Compound	Symmetry	Case	Method	Remark	Result	observed
Cu2InAlO4	P-3m1	(10-10) surface, 13.3 Å film	MACE-MPA-0+D3(BJ) (machine-learned potential)	-	E_surf 0.7 J/m²	-
MoB₂	P6₃/mmc	C_B center (site 2 of 3), 12.5% C substitution	r²SCAN	-	cell parameter a 2.949 Å; lattice parameter c 14.42 Å; average distance from the dopant site to its 3 nearest neighbors 1.702 Å; volumetric strain based on volume per atom -0.810 %	-
delta′-Ti₂N	-	(001) slab, 11.0 Å thick film	GGA-PBEsol	-	vacuum work function 3.6 eV	-
Cs4MnCoS4	I222	-	GGA-PBE	-	mass density 3.860 g/cm^3; mean nearest-neighbour distance 2.813 Å; cell parameter a 6.402 Å; b lattice parameter 7.435 Å; lattice parameter c 13.99 Å; mean interatomic distance between manganese and its 4 nearest neighbouring atoms 2.443 Å	-
tetragonal SiS₂	-	V_S (q = 0) center, 24-atom supercell, S-rich conditions	PET-OMat-S (machine-learned potential)	-	ΔEf 2.2 eV	-
wurtzite ZnS	P6₃mc	(101̄0) slab, 10.0 Å thick film	HSE06@PBE	-	CBM depth below vacuum 3.5 eV	ZnS (phase not stated): electron affinity = 3.9 eV (300 K)
PtCoO₂	R3̄m	-	GGA-PBEsol	doubtful: the average over energy may be far from the value at the Fermi level itself, and can even change the other way	density of electronic states g(E) within roughly 0.4 eV on either side of the Fermi level 0.263 states/eV per atom	-
ilmenite LiNbO₃	-	(0001) slab, 4.7 Å thick film	r2SCAN+rVV10	-	E_vac − E_VBM 6.9 eV	-
CoPdNi	I4mm	-	EAM (force field)	-	C44 86.25 GPa; polycrystalline Poisson's ratio ν (Hill average) 0.347; isotropic aggregate VP 4.900 km s⁻¹; transverse acoustic velocity vT in polycrystalline form 2.371 km s⁻¹; Debye temperature from elastic wave velocities 342.1 K	-
defect stannite ZnGa₂S₄	-	(101) slab, 4.6 Å thick film	PBE+D3(BJ)	-	E_vac − E_VBM 6.1 eV	-
InGaAs₂	Amm2	Zn_Ga center (site 1 of 2), 1-in-8 replacement	SevenNet-0+D3(BJ) (machine-learned potential)	-	substitutional energy 0.2 eV	-
2H-AuAlO₂	P6₃/mmc	(112̄0) slab, 5.9 Å thick film	GGA-PBE	-	E_surf 1.0 J/m²	-
MoCrAl	I4mm	(110) surface, 4.4 Å film	GGA-PBE	doubtful	mean nearest-neighbour distance 2.409 Å; extent of the slab's atomic coordinates along the surface normal 2.458 Å; smallest interatomic separation 2.270 Å	-
Si	R3̄m	at a (111) biaxial strain of -2.4%	GGA-PBEsol	-	cell parameter a 3.751 Å; lattice parameter c 9.525 Å	-
In₂GaAlO₆	P6̄m2	Al_In (q = 0) center, simulation box of 30 atoms	GGA-PBEsol	-	average outward movement of the atoms coordinating the defect site -0.190 Å; largest displacement of a host atom 0.192 Å	-
HfMoCN	P3m1	P substituting for N, 1 in 9	r²SCAN	-	substitutional energy 2.4 eV	-
WMo2VS8	Imm2	neutral S vacancy (site 2 of 4), 24-atom cell, from the pure elements	DFT-LDA	doubtful: it includes the strain energy of another functional's geometry	ΔEf 3.3 eV	-
InCu₃O₂	R3̄m	N_O center, 1-in-8 replacement	GGA-PBEsol	-	density of electronic states g(E) within roughly 0.4 eV on either side of the Fermi level 0.179 states/eV per atom	-
In₆SbAs₂P₃	P31m	-	WC	-	Hill-averaged shear modulus GH 26.41 GPa; VRH-averaged elastic modulus E 68.76 GPa; maximum zone-centre vibrational frequency of the computational cell 308.9 cm^-1; mixing energy relative to In₂AsP and In₂SbP in the P3m1 structure -0.839 meV atom⁻¹; polycrystalline Poisson's ratio ν (Hill average) 0.302; Vickers hardness predicted by an empirical model 3.988 GPa	-
Zr₂VN₃	P3̄m1	-	GGA-PBEsol	doubtful	density of electronic states g(E) within roughly 0.2 eV on either side of the Fermi level 0.509 states/eV per atom	-
In₂GaAlSb₄	P3m1	Pb_In center (site 1 of 2), (0001) biaxial strain ε∥ = -2.4% (ordered-cell indexing), 1 of 8 sublattice sites	GGA-PBE	doubtful: it includes the strain energy of another functional's geometry	substitutional energy 0.9 eV	-
Ba₄TeSe₃	Pm3̄m	-	PBE+D4	-	E_form -2.0 eV per atom	-
MoSe₂	P2₁/m	two-dimensional (2D) nanosheet, 4-layer	PBE+D3(BJ)	-	cleavage energy Ecl 0.5 J/m²	-
W₃GeSi₅	Fmm2	Zr_W center (next to 1 Ge and 9 Si), 1-in-9 replacement	r²SCAN	-	substitutional energy 0.1 eV	-
Ba₂ZrTiO₆	Fm3̄m	Hf_Zr center, 1-in-4 replacement	HSE	-	calculated maximum bandgap in the neighbourhood of the Fermi energy 3.935 eV; calculated E_LUMO − E_HOMO 3.935 eV	undoped Ba2ZrTiO6 (alloy, Pm-3m): band gap = 3.3 eV (diffuse reflectance)
PbSnO2	Imma	(110) surface, 7.9 Å film	GGA-PBE	-	CBM depth below vacuum 3.2 eV	-
Mg2Ti3O8	C2/m	-	SevenNet-0 (machine-learned potential)	-	E_form -3.0 eV per atom	-
HfWO₄	Pmn2₁	(100) slab, 4.5 Å thick film	r²SCAN	doubtful: it includes the strain energy of another functional's geometry	E_surf 1.8 J/m²	-
ScAlO₃	R3c	V_Al (q = 0) center, simulation box of 40 atoms	GGA-PBEsol	-	average outward movement of the atoms coordinating the defect site 0.165 Å; largest displacement of a host atom 0.285 Å	-
TiCo₂Mn	Fm3̄m	(110) slab, 8.0 Å thick film	revPBE	doubtful	total magnetic moment per atom 1.0 μB per atom	-
Ga₂SeS	P3m1	two-dimensional (2D) nanosheet, 2-layer	DFT-LDA	-	calculated E_gap 1.6 eV	-
TiSnS₄	Imma	(110) slab, 12.5 Å thick film	HSE	-	E_vac − E_VBM 6.6 eV	-